DFT-r2SCAN run on In3Ga4P6As (R3m), +1.5% biaxial strain in the (0001) plane finished: wavenumber of the lowest-lying optical phonon at the Brillouin zone centre (negative if imaginary) = 36.17 cm-1
DFT (LDA) run on silicon carbide (#65) finished: V/N = 14.2 Å^3/atom; vs expt.: SiC (R3m): volume 10.33 Å³/atom (diffraction)
rVV10 run on Ag2ThBr6 (#162) finished: theoretical lowest direct bandgap = 2.754 eV
Stillinger-Weber (force field) run on Hg4ZnSe2Te3 (#44) finished: Voigt–Reuss–Hill shear modulus = 17.02 GPa, Young's modulus E in the Hill approximation = 45.69 GPa, Hill-averaged Poisson ratio = 0.342, longitudinal wave velocity of the polycrystalline aggregate = 3.029 km/s, transverse sound velocity v_t of the polycrystalline aggregate = 1.484 km/s, elastic Debye temperature θ_D = 159.2 K